First-principles data

Q: What does BEEF-vdW give for alpha-germanium?
A: The atomic volume is 24 Å³ per atom.
Measurements on it find a volume of 22.64 Å³/atom (298 K, diffraction).